DFT results

Task: estimate the GGA-PBE result for the (001) surface plane of rutile (TiO2) (4.4 Å film).
Answer: ionization energy 5.35 eV
In the lab, it shows an ionisation energy of 7.36 eV (single crystal, (001) face, photoelectron spectroscopy).

Q: What does MACE-MPA-0 (machine-learned potential) give for a neutral O(i) center in GeBiSbTe4 [C2/m] (42-atom cell, from the pure elements) (remark: doubtful: it includes the strain energy of another functional's geometry)?
A: The defect formation energy is -0.96 eV.

Q: What does r2SCAN+rVV10 give for Ge substituting for B (site 1 of 2) in BN [P-6m2] (1 in 18)?
A: The lattice constant a is 2.521 Å, the lattice constant c is 6.934 Å, the mean distance from the doped site to its 3 nearest neighbours is 1.797 Å and the change in volume per atom is 9.046 %.

Q: What does MACE-MPA-0 (machine-learned potential) give for the (110) surface plane of rutile GeO2 [P42/mnm] (6.3 Å film)?
A: The surface energy is 0.78 J/m2.

Task: estimate the GGA-PBE result for an isolated sheet of AsN.
Answer: electron affinity 3.19 eV

Task: estimate the PET-OMat-S (machine-learned potential) result for Pt6CoNiSi8 [Cm].
Answer: volume 14.5 Å³/atom

Q: What does r2SCAN meta-GGA give for the (010) surface plane of TiGeO4 [Cmmm] (12.9 Å film)?
A: The surface energy is 1.07 J/m2.

Q: What does MACE-MPA-0 (machine-learned potential) give for TaNb2Ru9 [P-3m1]?
A: The lowest optical phonon at the zone centre (negative if imaginary) is 48.60 cm⁻¹.

Task: estimate the PBE+D3 result for a neutral N(i) center in ZnGeN2 [P3m1] (36-atom cell, from the pure elements) (remark: doubtful: it includes the strain energy of another functional's geometry).
Answer: defect formation energy 3.39 eV

Task: estimate the r2SCAN meta-GGA result for an isolated sheet of Ge4Se3S.
Answer: ionization energy 4.24 eV

Task: estimate the GGA-PBE result for the (001) surface plane of PdSeS [P21/c] (11.6 Å film).
Answer: work function 4.68 eV

Task: estimate the r2SCAN meta-GGA result for a neutral H interstitial in Si5C4Ge [I-4] (40-atom cell, from the pure elements).
Answer: defect formation energy 2.02 eV

Q: What does PBE+D3(BJ) give for a neutral Al(Ga) center in AlGaP2 [P-4m2] (32-atom cell, from the pure elements) (remark: doubtful: it includes the strain energy of another functional's geometry)?
A: The defect formation energy is -0.35 eV.

Task: estimate the HSE06 hybrid DFT result for CsBr [I4/mmm] (under -1.5% of biaxial strain in the (001) plane).
Answer: calculated widest gap near the Fermi level 5.458 eV and calculated gap between filled and empty levels 5.458 eV
As measured, unstrained CsBr (CsCl type, Pm-3m) has a band gap of 7.3 eV (mostly low-temperature values).

Q: What does MACE-MPA-0 (machine-learned potential) give for the (100) surface plane of Sc4InN5 [C2/m] (4.6 Å film)?
A: The surface energy is 2.67 J/m2.

Task: estimate the HSE06 hybrid DFT result for a Ta(W) center (next to 6 Te) in WSeTe [P-6m2] (25% Ta) (remark: doubtful: the moment doesn't fit the electron count, so bands are partly filled on this k-mesh).
Answer: calculated gap between filled and empty levels 0.000 eV, net spin moment of the cell 0.680 μB and largest spin moment on one atom 0.201 μB

Q: What does rSCAN give for a C(N) center (next to 6 Hf) in HfZrN2 [P-6m2] (16.7% C)?
A: The density of states within about 0.4 eV of the Fermi level is 0.248 states/eV per atom.

Q: What does PET-OMat-S (machine-learned potential) give for a neutral V(Ta) center (site 1 of 2) in TaNb2P3 [Cm] (36-atom cell, from the pure elements)?
A: The defect formation energy is 3.61 eV.

Q: What does PBE0@PBE give for the (010) surface plane of Ga2AlN3 [Immm] (8.3 Å film)?
A: The calculated band gap is 2.81 eV.
Experiment gives Ga2AlN3 (alloy, P63mc) a band gap of 4.09 eV (film, photoluminescence peak).

Q: What does RPBE give for the (11-20) surface plane of In2PSb [R3m] (6.7 Å film)?
A: The ionization energy is 4.77 eV.

Q: What does GGA-PBEsol give for the (101) surface of CaCo2As2 [I4/mmm] (11.0 Å film)?
A: The work function is 4.61 eV.

Task: estimate the MACE-MPA-0+D3(BJ) (machine-learned potential) result for the (111) surface plane of Cs2GeI6 [Fm-3m] (6.5 Å film).
Answer: surface energy 0.15 J/m2

Q: What does r2SCAN meta-GGA give for the (001) surface plane of HfTiO4 [C2/m] (6.5 Å film)?
A: The surface energy is 0.68 J/m2.

Q: What does SevenNet-0 (machine-learned potential) give for a neutral Bi(Ge) center in GeBi2Te4 [R-3m] (28-atom cell, from the pure elements) (remark: doubtful: it includes the strain energy of another functional's geometry)?
A: The defect formation energy is -0.07 eV.